As measured, unstrained CdTe (F-43m) has a highest zone-centre phonon of 141 cm⁻¹ (Raman scattering). CdTe (+2% biaxial (001) strain at constant perpendicular cell length) was studied in Stillinger-Weber (force field) (remark: without LO-TO splitting), where its highest-frequency Γ mode without LO–TO splitting equals 165 cm-1.